DFT results

PbBi₂HfO₆ in R3
functional: HSE06
theoretical minimum direct band gap: 3.598 eV

K2CdGeCl6 in R3
functional: HSE06
theoretical minimum direct band gap: 3.774 eV

InAl6N7 in R3m
functional: PBEsol
theoretical minimum direct band gap: 1.365 eV

ordered Mg₀.₅Cd₀.₅Se in R3m
functional: HSE06
theoretical minimum direct band gap: 2.295 eV

ordered Ba₀.₅Sr₀.₅Te in R3m
functional: rev-vdW-DF2
theoretical minimum direct band gap: 2.107 eV

ZnGa₂SeSTe₂ in P1, -3% (100) biaxial strain
functional: HSE06
theoretical minimum direct band gap: 2.184 eV

ordered MgSe₀.₅Te₀.₅ in R3m
functional: r2SCAN
theoretical minimum direct band gap: 2.366 eV

chalcopyrite ZnGeP₂, (001) biaxial strain, ε∥ = -1.5%, ε⊥ = 0
functional: PBEsol
theoretical minimum direct band gap: 1.286 eV
lab value: unstrained ZnGeP2 (I-42d): smallest direct gap = 2.34 eV (300 K, reflectance spectra)

Sr₄Sb₂O in I4mm, +2.4% (001) biaxial strain
functional: r2SCAN
theoretical minimum direct band gap: 1.538 eV

CdO in I4/m
functional: HSE06
theoretical minimum direct band gap: 1.613 eV
lab value: CdO (Fm-3m): smallest direct gap = 2.26 eV (polycrystal, optical, degenerate n-type, annealed at 900 C, Burstein shifted, photocurrent spectroscopy)

MgCdS2 in R3m, at 3 GPa
functional: HSE06
theoretical minimum direct band gap: 3.107 eV

beta-TeO₃
functional: HSE06
theoretical minimum direct band gap: 2.935 eV

PbGe₂Si₅ in Cm
functional: HSE06
theoretical minimum direct band gap: 0.787 eV

Sn₂BO₃Br in P321
functional: DSH
theoretical minimum direct band gap: 4.205 eV

La2ZnNiO6 in R-3, on the lattice of La2ZnPtO6
functional: optB86b-vdW
theoretical minimum direct band gap: 1.014 eV

ZnSnCl6 in R-3, on the lattice of CdSnCl6
functional: HSE06
theoretical minimum direct band gap: 2.895 eV

Cd₂GeS₄ in I-42m, constrained to the Co₂GeS₄ lattice
functional: r2SCAN
theoretical minimum direct band gap: 2.217 eV

CaPtWO₆ in P312, constrained to the SrPtWO₆ lattice
functional: r²SCAN0+SOC
theoretical minimum direct band gap: 4.262 eV

BeCd₂SSe₂ in P3m1
functional: HSE06
theoretical minimum direct band gap: 1.451 eV

ordered CaTe₀.₂₅Se₀.₇₅ in Pm-3m
functional: HSEsol+SOC
theoretical minimum direct band gap: 2.512 eV

Ag2ZnSiS4 in Pc
functional: HSE06
theoretical minimum direct band gap: 3.067 eV
lab value: optical gap = 3.28 eV

Sn2Ge2SSe3 in R3m, +1.5% uniaxial strain along [11-20]
functional: HSE06
theoretical minimum direct band gap: 0.438 eV
strain energy Es: 0.942 meV/atom
uniaxial tensile stress (negative in compression): 0.818 GPa

ordered Ge₀.₇₅Si₀.₂₅ in P3m1, -2% (0001) biaxial strain
functional: GW (G₀W₀@HSE06)
theoretical minimum direct band gap: 1.307 eV

Ba3SrPb2S8 in C2
functional: PBEsol
theoretical minimum direct band gap: 1.535 eV

CaSr3S4 in P4/mmm
functional: r²SCAN+D3(BJ)-ATM
theoretical minimum direct band gap: 2.854 eV

LiZrRhSn in F-43m
functional: GW (G₀W₀@HSE06)
theoretical minimum direct band gap: 2.388 eV

β-Lu₂Si₂O₇
functional: sX-LDA
theoretical minimum direct band gap: 6.234 eV
lab value: optical gap = 7.15 eV (10 K, exciton peak in synchrotron VUV luminescence excitation)

ordered TiSi₀.₅Ge₀.₅O₄ in I-4m2
functional: HISS
theoretical minimum direct band gap: 5.347 eV
polycrystalline shear modulus in the Voigt-Reuss-Hill approximation: 90.33 GPa
aggregate Young's modulus Y (VRH): 243.4 GPa
elastic stiffness c11: 408.0 GPa
elastic stiffness c12: 178.3 GPa
elastic stiffness c13: 198.4 GPa

InGa2BP4 in R3m
functional: HSE06
theoretical minimum direct band gap: 0.858 eV

Mg₂CdO₃ in P-3m1
functional: evGW0@PBEsol
theoretical minimum direct band gap: 4.027 eV

ZnTlAlSe₃Te in P1, (001) biaxial strain, ε∥ = -1.5%, ε⊥ = 0
functional: GW (G₀W₀@r²SCAN)
theoretical minimum direct band gap: 1.465 eV

ordered AlP₀.₅As₀.₅ in P-4m2, uniaxial strain ε = -1.2% along [001]
functional: r²SCANh
theoretical minimum direct band gap: 2.201 eV